How well do first-principles methods describe chalcopyrite AgGaS2?

Volume. Calculations give 20.47 Å³/atom with LDA, 21.73 Å³/atom with HSE06, 21.32 Å³/atom with SevenNet-l3i5+D3(BJ) (machine-learned potential), 22.16 Å³/atom with PBE, 21.24 Å³/atom with PET-OMat-S+D3(BJ) (machine-learned potential), 21.55 Å³/atom with vdW-DF-C09, 21.68 Å³/atom with revTPSS, 21.69 Å³/atom with PBE0, 21.5 Å³/atom with r2SCAN, 22.87 Å³/atom with B3LYP, 20.34 Å³/atom with PBEsol+D3(BJ), 20.63 Å³/atom with PBEsol+D3, 21.15 Å³/atom with PET-MAD-S 1.6+D3(BJ) (machine-learned potential) and 20.96 Å³/atom with PBEsol. In the lab it is 21.15 Å³/atom (diffraction) and 21.30 Å³/atom (diffraction).

C66. Calculations give 32.1 GPa with vdW-DF3-opt2, 32.6 GPa with LAK, 32.5 GPa with PBE, 30.4 GPa with revPBE, 39.1 GPa with LDA, 29.4 GPa with RPBE, 33 GPa with r2SCAN, 35.8 GPa with PBEsol, 31.7 GPa with rev-vdW-DF2, 33.9 GPa with PBE0, 33.8 GPa with HSE06, 32 GPa with MS2, 34.2 GPa with HSE06+D3 and 36.7 GPa with HSEsol. Experiment gives 31.4 GPa (average of published measurements) and 30.8 GPa (chalcopyrite, Brillouin scattering).

Lattice constant c. Calculations give 10.44 Å with PBE0, 10.25 Å with revPBE+D3, 10.57 Å with BEEF-vdW, 10.5 Å with LDA, 10.39 Å with revTPSS, 10.62 Å with PBE, 10.48 Å with rev-vdW-DF2, 10.84 Å with BLYP, 10.37 Å with r²SCAN-L, 10.4 Å with r2SCAN, 10.46 Å with HSE06, 10.71 Å with RPBE, 10.49 Å with PBEsol and 10.69 Å with revPBE. Experiment gives 10.29 Å (chalcopyrite, 298 K), 10.306 Å (chalcopyrite) and 10.26 Å (single crystal).